Simulation summary

| Formula | Space group | System | Method | Remark | Result | experimental value |
|---|---|---|---|---|---|---|
| 4H-Si | - | - | Tersoff (force field) | - | Voigt–Reuss–Hill shear modulus 51.87 GPa; isotropic Young's modulus in the Voigt–Reuss–Hill (VRH) scheme 132.2 GPa; C11 172.1 GPa; C12 69.52 GPa; C13 51.81 GPa; C33 189.8 GPa | Si (Fd-3m): shear modulus = 64.5 GPa, Young's modulus = 179 GPa |
| Cd2Pb | Fm-3m | using the Mg2Pb cell parameters | DFT-LDA | without LO-TO splitting | top zone-centre optical mode 109 1/cm | - |
| IrGa | Pnma | - | SevenNet-l3i5 (machine-learned potential) | - | mean atomic volume 15 Å³/atom | IrGa (Pm-3m): volume = 13.55 Å³/atom (diffraction) |
| Mo2GaC | R3m | - | GAM | - | mean atomic volume 13 Å³/atom | - |